Calculated properties

formula; space group; system; method; result; experiment
K3NaB3N3; P3; -; r2SCAN; calculated E_gap 0.0 eV; -
Na3MoO3F3; R3; -; at 0 K, r²SCAN; "max. clamped EO coefficient r_ij 3.54 pm/V; max. n³r^S 12.0 pm/V; best-direction ratio of clamped n³r to the dielectric constant along the field 2.01 pm/V"; -
cotunnite (PbCl2); Pnma; no spin; r2SCAN; "ρ_calc 5.76 g/cc; cohesion energy 3.20 eV atom⁻¹"; "PbCl2 (Pnma): cohesive energy = 2.764 eV per atom; PbCl2 (cotunnite, Pnma): density = 5.906 g/cm³ (X-ray)"
LaThTaO6; P-62c; -; r2SCAN; total magnetic moment per atom 0.0 μB per atom; -
Hg6In5; P4/mmm; -; linear response in PBEsol; dimensionless e-ph coupling constant 2.10; -
Fe2IrPt; I4/mmm; -; r2SCAN; rms Fermi velocity 4.72 10⁵ m/s; -
LuMgZn3; I-4m2; -; PBE; total magnetic moment per atom 0.0 μB per atom; -
rhombohedral Sb2Te3; -; -; vdW-DF3-opt2; atomic volume 33 Å³/atom; volume = 31.97 Å³/atom (302 K, diffraction)
IrBr3; R-3; -; r²SCAN+rVV10; "lowest optical phonon frequency at Γ 86 cm-1; highest zone-centre vibrational frequency including the LO shift 229 cm-1; smallest principal static dielectric constant 4.56"; -
EuPt3B; P4mm; -; LDA; "TDDFT absorption depth at 30.4 nm 11.2 nm; TDDFT absorption depth at 58.4 nm 6.1 nm; R(30.4 nm) from TDDFT 2.4 %; R(58.4 nm) from TDDFT 13.1 %"; -
stannite-type Cu2HgGeS4; -; -; HSE06; calculated E_gap 1.2 eV; Cu2HgGeS4 (high-temperature orthorhombic, Pmn21): band gap = 1.6 eV
NaHg; Cmmm; -; PBEsol; total magnetic moment per atom 0.0 μB per atom; -
ScP3O8F2; P1; -; r2SCAN; ΔE_f -2.8 eV atom⁻¹; -
NaTcO3; Pm-3m; -; PBEsol, harmonic; "softest optical mode frequency at q = 0 in GGA-PBEsol (negative if unstable) 123 cm-1; highest Γ-point phonon frequency without LO-TO splitting (PBEsol) 664 cm-1; PBEsol frequency of the softest cell-doubling mode (negative values denote imaginary modes) -63 cm-1; largest imaginary phonon frequency from PBEsol (shown as negative, 0 if none) -63 cm-1; maximum phonon frequency (PBEsol) 800 cm-1; PBEsol phonon frequency of the octahedral tilting mode (imaginary shown as negative) -61 cm-1"; -
Mg3Pd4Ga; Im-3m; wavelength: 633, thickness: 10; PBEsol; "minimum plasma energy over polarizations 5.66 eV; second-largest principal plasma energy ħω_p as a fraction of the largest 1; R(633 nm) 66 %; negative of the ratio of the real to the imaginary part of the permittivity at 633 nm 1.11; L* 79; a* 6"; -
Tl2CaS2; P-3m1; -; r2SCAN; atomic volume 29 Å³/atom; -
Li3NiNCl; Pmmm; -; r2SCAN; "ρ_calc 2.54 g/cc; cohesion energy 3.49 eV atom⁻¹; density of states at the Fermi energy 0.205 per eV per atom"; -
Li4Ni3Zn3; R3m; -; r2SCAN; atomic volume 12 Å³/atom; -
RhIr; C2/m; -; time-dependent r²SCAN; main EELS peak energy (TDDFT) 33.9 eV; -
Li5InB4; P2/m; -; r²SCAN with the coupling to phonons; r2SCAN Sommerfeld coefficient 7.30 mJ/(mol K²); -
BiPS4; P-1; -; r²SCAN+D4; total magnetic moment per atom 0.0 μB per atom; -
BaZn2Al2; I4/mmm; -; r²SCAN, for the best-conducting or the mean polarisation; energy ħω_pl of the lowest plasma resonance (highest-conductivity or mean polarisation) 11.24 eV; -
tetradymite (Bi2Te2S); -; -; HSE06; calculated E_gap 0.8 eV; band gap = 0.22 eV (polycrystal, from the Seebeck coefficient against temperature)
NbIrB; Pnma; -; PBE; total magnetic moment per atom 0.0 μB per atom; -